Computed values

SiSn [P-6m2]; HSE06@PBE; calculated smallest direct gap 0.612 eV
ordered Ga0.5Al0.5N [Pmn2_1, No. 31], (100) surface plane, t_film = 7.9 Å; HSE06@PBE; calculated smallest direct gap 3.517 eV
beta-GaSe [P63/mmc]; HSE06 hybrid DFT; calculated smallest direct gap 1.713 eV [experiment: smallest direct gap = 1.97 eV (powder, diffuse reflectance)]
InS [P-6m2], sheet, 1 layer; HSE06+D3(BJ); calculated smallest direct gap 2.914 eV [experiment: bulk InS (orthorhombic, Pnnm): smallest direct gap = 2.58 eV (single crystal, 10 K, optical absorption)]
ordered Cd0.5Zn0.5S, thin film exposing the (11-20) face, ~8 Å thick, indexed on the ordered crystal's axes; HSE06@PBE; calculated smallest direct gap 3.212 eV
MgS [P63mc], (10-10) surface, 3.5 Å film; HSE06@PBE; calculated smallest direct gap 2.077 eV
ordered PbSe0.5Te0.5 [R-3m, No. 166]; DFT-LDA; calculated smallest direct gap 0.452 eV [experiment: PbSe0.5Te0.5 (alloy, Fm-3m): band gap = 0.3 eV (300 K, optical gap)]
ordered InSe0.5S0.5 [Pmn2_1, No. 31], (100) surface plane, t_film = 8.2 Å; HSE06@PBE; calculated smallest direct gap 2.044 eV
CsCNS [Pnma, No. 62], (100) surface plane, t_film = 7.9 Å; revTPSS; calculated smallest direct gap 4.486 eV
hexagonal lutetium sesquioxide, (0001) surface plane, t_film = 17.2 Å; GGA-PBEsol; calculated smallest direct gap 3.648 eV [experiment: bulk Lu2O3 (cubic, Ia-3): band gap = 5.8 eV]
ZrSn2S6 [C2/m, No. 12], atomically thin sheet, 1L; DFT-LDA; calculated smallest direct gap 1.236 eV
InAlO3 [R3m], (11-20) surface, 6.5 Å film; HSE06@PBE; calculated smallest direct gap 3.295 eV
HfSeS [P3m1], sheet, 3 layers; GGA-PBE; calculated smallest direct gap 1.572 eV
Hg2ZnTe3 [Imm2, No. 44], (010) surface plane, t_film = 6.9 Å; GGA-PBE; calculated smallest direct gap 0.989 eV
wurtzite aluminum monophosphide [P6_3mc, No. 186], (10-10) surface plane, t_film = 13.4 Å; HSE06 hybrid DFT; calculated smallest direct gap 2.692 eV [experiment: bulk AlP (zincblende, F-43m): smallest direct gap = 3.63 eV (4 K, optical)]
WSiC2 [R3m, No. 160], (11-20) surface plane, t_film = 6.2 Å; GGA-PBE (remark: doubtful: the gap is so narrow that the bands may be crossed or inverted); calculated smallest direct gap 0.320 eV